DFT results

With PBEsol, we obtain for CuSnO₃ in R32, No. 155 a density of states within about 0.2 eV of the Fermi level of 0.504 states/eV per atom, a spin polarisation near the Fermi level of -96.51 % and a largest spin moment on one atom of 0.612 μB.
With PW91, we obtain for CuAu-ordered Ga2AsSb in P-4m2 (-0.5% uniaxial strain along [001]) a volume of 27.2 Å³ per atom.
With LDA, we obtain for Cu₂Cr₂PAs in P4mm, No. 99 ([110]–[001] shear strain: +1.8%) a density of states within about 0.2 eV of the Fermi level of 0.476 states/eV per atom, a spin polarisation near the Fermi level of 2.36 % and a largest spin moment on one atom of 2.826 μB.
With PBEsol, we obtain for RuCo₂NiSi₈ in C2/m, No. 12 (+0.5% isotropic strain within the (010) plane) (remark: doubtful: the average over energy may be far from the value at the Fermi level itself, and can even change the other way) a density of states within about 0.4 eV of the Fermi level of 0.373 states/eV per atom.
With PET-OMat-S (machine-learned potential), we obtain for ilmenite-type MgGeO3 in R-3 an elastic constant C44 of 74.73 GPa, a Poisson's ratio (Hill average) of 0.266, a longitudinal speed of sound in a polycrystal of 7.719 km/s, a transverse speed of sound in a polycrystal of 4.359 km/s and an elastic Debye temperature of 667.7 K. Measurements on it find a longitudinal speed of sound of 7.97 km/s (ilmenite structure, polycrystal) and a transverse speed of sound of 4.21 km/s (ilmenite structure, polycrystal).
Calculations on CdZnSSe in Pmm2 with r2SCAN yield a bulk modulus of 63 GPa.
Calculations on In₂PAs in F4̄3m, No. 216 with r2SCAN yield a volume of 27.1 Å³ per atom.
With PBE, we obtain for NiCu₂Zn in P4/mmm, No. 123 a formation energy of -0.12 eV per atom.
With PET-OMAD-S+D3(BJ) (machine-learned potential), we obtain for α-quartz SiO2 in P3221 (at 5 GPa) a volume of 11.1 Å³ per atom. In the lab, SiO2 (P3221) at ambient pressure shows a volume of 13.03 Å³/atom (diffraction).
With PBEsol, we obtain for W2TeO9 in P4/mmm a volume of 13.7 Å³ per atom.
With LDA, we obtain for AuAl in Cmmm, No. 65 a volume of 16.1 Å³ per atom.
Calculations on Si₃C in R3m, No. 160 with PBEsol yield a lattice constant a of 3.298 Å, a lattice constant c of 18.07 Å, a density of 2.816 g/cm³, a mean distance to the nearest neighbour of 2.015 Å, a shortest distance from Si to its first shell of neighbours of 1.909 Å and a longest distance from Si to its first shell of neighbours of 2.346 Å.
Calculations on NbNi₉Ga₂ in P4/mmm, No. 123 (+2% biaxial strain in (001), no Poisson relaxation) with PBEsol yield a mean distance to the nearest neighbour of 2.522 Å, a shortest distance from Nb to its first shell of neighbours of 2.560 Å and a longest distance from Nb to its first shell of neighbours of 2.579 Å.
With PBEsol, we obtain for InGa₄As₄Sb in R3m, No. 160 a volume of 25.0 Å³ per atom.
Calculations on Cs2HfI6 in Fm-3m (+1% biaxial strain in the (110) plane) with r2SCAN yield a calculated smallest direct gap of 2.529 eV.
With r2SCAN, we obtain for Al₂PSb in R3m, No. 160 (at 6 GPa) a calculated band gap of 0.59 eV.